Computed values

Cu2HgSiS2Se2 (space group C2) by HISS => calculated widest gap near the Fermi level 1.819 eV, calculated gap between filled and empty levels 1.819 eV
MgLa2Cu2 (space group P4/mbm), (1 0 1)-oriented surface, 3.5-Å-thick slab by PBEsol => surface energy 1.15 J/m²
VPd2Au2 (space group I4/mmm), (110) surface, 7.8 Å film by LDA => work function 5.28 eV
SrWGaO5 (space group C2/c), tungsten-site vanadium, 1 out of 4 by r2SCAN+D3(BJ) => density of states within about 0.4 eV of the Fermi level 0.138 states/eV per atom, spin polarisation near the Fermi level -30.64 %, net spin moment of the cell 1.006 μB, largest spin moment on one atom 1.488 μB
half-Heusler ZrPdGe (space group F-43m), (110) surface, 8.6 Å film by LDA (remark: doubtful: it includes the strain energy of another functional's geometry) => surface energy 2.17 J/m²
Mg2LaSnGe, (100)-oriented slab, ca. 9 Å thick, outermost magnesium exchanged for indium by HISS (remark: doubtful) => density of states within about 0.2 eV of the Fermi level 0.429 states/eV per atom
ZrNi4In (space group F-43m), nickel-site gold, 1 out of 16 by LDA => density of states within about 0.4 eV of the Fermi level 0.843 states/eV per atom
Ag3Cu (space group P4/nmm), neutral vacancy on the silver sublattice (site 2 of 3), 32-site supercell by r2SCAN+SOC => density of states within about 0.4 eV of the Fermi level 0.279 states/eV per atom
RuTlOCl4, chlorine-site sulfur in a sheet, 1 out of 16 by HSE06 (remark: doubtful: it includes the strain energy of another functional's geometry) => substitution energy 1.08 eV
HfNb2AlC2 (space group P6_3/mmc), neutral oxygen in an interstitial position, 48-site supercell by r2SCAN => largest shift of a host atom 0.113 Å
Ga3As2N (space group Cmc2_1) by HSE06 => calculated band gap 1.57 eV
Nb4Ru5Co (space group C2/m) by PET-OMat-S (machine-learned potential) => volume 15.4 Å³ per atom
PtGeSe (space group Pca2_1) by PET-OMat-S (machine-learned potential) => volume 19.0 Å³ per atom; vs experiment: volume 18.24 Å³/atom (diffraction)
Ca2TaPt3Si4 (space group P-4m2), neutral vacancy on the silicon sublattice (site 1 of 3), 40-site supercell by TM => density of states within about 0.4 eV of the Fermi level 0.432 states/eV per atom
VRh6Al (space group P4/mmm), neutral hydrogen in an interstitial position, relative to the pure elements, supercell of 32 atoms by PBEsol => formation energy -0.18 eV
Pd5Al6 (space group C2/m), (1 1 0)-oriented surface, 11.0-Å-thick slab by optB86b-vdW (remark: doubtful: it includes the strain energy of another functional's geometry) => surface energy 1.75 J/m²
MnFeIr4Ga8 (space group C2/m) by r2SCAN => bulk modulus 167 GPa
Rh3IrGe4 (space group Pm), neutral iridium self-interstitial, 32-site supercell by HSE06 => density of states within about 0.4 eV of the Fermi level 0.257 states/eV per atom
HfNbSn (space group I4/mmm) by rev-vdW-DF2 => calculated band gap 0.00 eV
Ti3Ni4Ge4 (space group Immm) by r2SCAN => density of states within about 0.4 eV of the Fermi level 0.551 states/eV per atom
VPt3 (space group Pm-3m) by SOGGA => density of states within about 0.4 eV of the Fermi level 1.012 states/eV per atom, spin polarisation near the Fermi level 67.06 %, largest spin moment on one atom 1.397 μB; vs experiment: VPt3 (phase not stated): ordered moment 1 μB (for V, 1.7 K, atomically ordered)
Cd2HgZnS4 (space group I-4), neutral sulfur self-interstitial, 32-site supercell by HISS => calculated widest gap near the Fermi level 2.118 eV, calculated gap between filled and empty levels 2.118 eV
Sn4Sb3Te (space group Cmmm), tellurium-site selenium, 1 out of 4 by r2SCAN => lattice constant a 8.735 Å, lattice constant b 12.35 Å, lattice constant c 4.335 Å, mean distance from the doped site to its 6 nearest neighbours 3.049 Å, change in volume per atom -0.989 %
iron(II) sulfate (FeSO4) (space group Pmn2_1), neutral vacancy on the oxygen sublattice (site 1 of 3), 24-site supercell by r2SCAN (remark: not the ground state) => net spin moment of the cell 16 μB, largest spin moment on one atom 3.583 μB
TaNbWMo (space group P4mm), (1 1 0)-oriented surface, 6.8-Å-thick slab by LDA => calculated band gap 0.00 eV
CrSeI (space group P2_1/m), 2D sheet, 2L by rVV10 => ionization energy 5.33 eV
Co3RuAg6Cu6 (space group Pm) by HSE06 => density of states within about 0.4 eV of the Fermi level 0.289 states/eV per atom, spin polarisation near the Fermi level -18.53 %, largest spin moment on one atom 2.304 μB
Ti2Ag3 (space group P4/nmm), (1 0 0)-oriented surface, 5.0-Å-thick slab by PBEsol => work function 3.92 eV
MgCdI4 (space group P2/m), 2D sheet, 2L by HSE06+D3 => electron affinity 3.80 eV
Y2Pd3ZnSi4 (space group P-4m2) by rev-vdW-DF2 => density of states within about 0.4 eV of the Fermi level 0.338 states/eV per atom
MnCoFe6Pd2Ni2 (space group Pm) by HSE06 => density of states within about 0.4 eV of the Fermi level 0.358 states/eV per atom, spin polarisation near the Fermi level -45.05 %, largest spin moment on one atom 3.719 μB
plutonium(III) oxysulfide (Pu2O2S) (space group P-3m1), neutral hydrogen in an interstitial position, relative to the pure elements, supercell of 30 atoms by TM (remark: doubtful: it includes the strain energy of another functional's geometry) => formation energy -0.20 eV